Computed values

formula; symmetry; case; functional; remark; result; measured
LaLuO3; P3m1; -; HSE06@PBE; -; calculated band gap 6.0 eV; LaLuO3 (Pnma): optical gap 5.6 eV (at an unstated temperature, on a single crystal)
Hg3Cd3BeS7; R3m; -; PET-OMat-S (machine-learned potential); -; bulk modulus 53 GPa; -
ZnFeAsCl; Cm; (001)-plane biaxial strain: -2.4%; LDA; -; net magnetic moment 0.0 μB/atom; -
A15 PtNb3; -; (111)-plane biaxial strain: -1.5%; PET-OMAD-S (machine-learned potential); -; volume 17 Å³/atom; unstrained PtNb3 (Pm-3n): volume 16.96 Å³/atom (diffraction)
GeSc2Te4; -; sheet, +0.8% uniaxial strain along a shortest lattice vector; PBEsol; -; "hole mass (harmonic mean over directions) 0.276 m_e; energy relative to the unstrained cell 0.249 meV/atom; uniaxial stress, positive in tension 0.703 N/m"; -
YFe3AlSi; P63/mmc; on the lattice of YRu3AlSi; PBE; -; net magnetic moment 0.8 μB/atom; -
PtSnS2Se2; P2/m; -; PBE+D3(BJ); -; volume 22 Å³/atom; -
AlRu2Nb; Fm-3m; -; PBEsol; -; "Poisson's ratio (Hill average) 0.284; longitudinal speed of sound in a polycrystal 6.702 km/s; transverse speed of sound in a polycrystal 3.678 km/s; elastic Debye temperature 502.4 K"; -
W2SnTaS8; Pmm2; -; r2SCAN; -; density of states within about 0.4 eV of the Fermi level 0.199 states/eV per atom; -
WNiCuO4; Cmcm; -; PBE+U; -; largest spin moment on one atom 1.790 μB; -
Pt9Fe; P-6m2; -; PET-OMat-S (machine-learned potential); -; lowest optical phonon at the zone centre (negative if imaginary) 14.66 cm⁻¹; -
rock-salt TiC; Fm-3m; -2% uniaxial strain along [001]; PBEsol; -; "density 5.073 g/cm³; mean distance to the nearest neighbour 2.106 Å; shortest distance from Ti to its first shell of neighbours 2.106 Å; longest distance from Ti to its first shell of neighbours 2.157 Å; mean transverse strain 0.378 %"; unstrained TiC (cubic, Fm-3m): density 4.93 g/cm³ (293 K)
Hf2S3O; P21; (001)-plane biaxial strain: -2.4%; PBE; -; calculated band gap 1.4 eV; -
AlGaIn2S6; P-6m2; P = 2 GPa; PBEsol; -; "lattice constant a 3.931 Å; lattice constant c 15.16 Å; density 4.247 g/cm³; mean distance to the nearest neighbour 2.414 Å; shortest distance from In to its first shell of neighbours 2.632 Å; longest distance from In to its first shell of neighbours 2.638 Å"; -
Hf2CS; P63/mmc; on the lattice of Ti2CS; PBE; -; calculated band gap 0.0 eV; -
VTiO3; R3c; (11-20)-plane biaxial strain: -1.6%; PET-OMat-S+D3(BJ) (machine-learned potential); -; volume 10 Å³/atom; -
GeTe (germanium monotelluride); -; isolated sheet, biaxial strain ε_∥ = +1%; PBEsol; -; calculated smallest direct gap 0.815 eV; -
Mg2CdZnTe4; P3m1; -; PBE0@PBE; -; calculated band gap 2.7 eV; -
ZrNbN2; P3m1; -; vdW-DF; -; "density of states within about 0.2 eV of the Fermi level 0.738 states/eV per atom; mean Fermi velocity 2.768 10⁵ m/s"; -
MgCd2Zn2O5; R3m; -; PBE+D3(BJ); "doubtful; without LO-TO splitting"; highest zone-center phonon frequency 571 cm-1; -
Al2S3 (aluminium sulfide); Cc; -; r2SCAN; without LO-TO splitting; highest zone-center phonon frequency 508 cm-1; -
B1 aluminum nitride; -; -; LDA; -; "mean electronic relative permittivity 4.954; long-wavelength refractive index (mean over directions) 2.226; birefringence (extraordinary less ordinary index) 0.000"; "AlN (P63mc): electronic permittivity 4.6; AlN (wurtzite, P63mc): refractive index 2.1 (at 555 nm, 300 K)"
wolframite-type scandium tantalate; -; -; MACE-MPA-0+D3(BJ) (machine-learned potential); -; volume 12 Å³/atom; -
8H-ZnS; P63mc; +2% biaxial strain in the (0001) plane, other dimensions held; SevenNet-l3i5 (machine-learned potential); -; "energy relative to the unstrained cell 8.032 meV/atom; mean in-plane stress, positive in tension 3.038 GPa"; -